Computed values

Crystal; Symmetry; Functional; Volume [Å3/atom]; measured
GaNi3Mn2; P63/mmc, #194; r2SCAN; 12.5; -
Bi2Ba4Se; I-42d, #122; r2SCAN+rVV10; 40.1; -
Nb4SnTi7O26; P2/m, #10; r2SCAN; 12.9; -
Sm63Fr; Fm-3m, #225; PBEsol; 32.0; -
Nb2Zr4Sc4KC9F2; R-3m, #166; r2SCAN+rVV10; 12.9; -
ZnHg8Te9; C2, #5; r2SCAN+rVV10; 30.5; -
GdIn17SnSe8S9; P3m1; r2SCAN+rVV10; 31.2; -
Al2Ni4FeTi; P4/mmm, #123; r2SCAN; 12.1; -
Ir6Pt2B8IBr2; P-1; r2SCAN; 19.3; -
Zr5Hf2B4N4; R-3m, #166; r2SCAN; 12.1; -
Au2RhSc2; I4/mmm, #139; r2SCAN; 17.7; -
Al3CuPd2; P-3m1, #164; r2SCAN; 13.8; -
In14PdGe6S28; P-1, #2; r2SCANh; 22.9; -
CrNi8Ge7Te8O48; C2, #5; r2SCAN+U; 10.6; -
CuPd3; P2/m, #10; r2SCAN; 14.2; -
V2SnCS2; P-3m1, #164; PBEsol; 14.8; -
SnOs2Dy2; C2/c, #15; PBEsol; 21.2; -
GaPdRhMn; I-4m2, #119; r2SCAN; 14.1; -
NiTaB; Cmcm, #63; r2SCAN; 11.0; -
Ti3Ru2Pd2; I4/mmm; r2SCAN; 14.8; -
CrSiTeO8; P21/c, #14; r2SCAN+rVV10; 13.9; -
Pd2Os2TiHf2; I4/mmm, #139; PBEsol; 15.9; -
NaAsS2; R-3; HSE06; 25.4; NaAsS2 (P21/c): volume 23.00 Å³/atom (diffraction)
Ga5Y3O12; Ia-3d, #230; r2SCANh; 11.5; volume 11.55 Å³/atom (diffraction)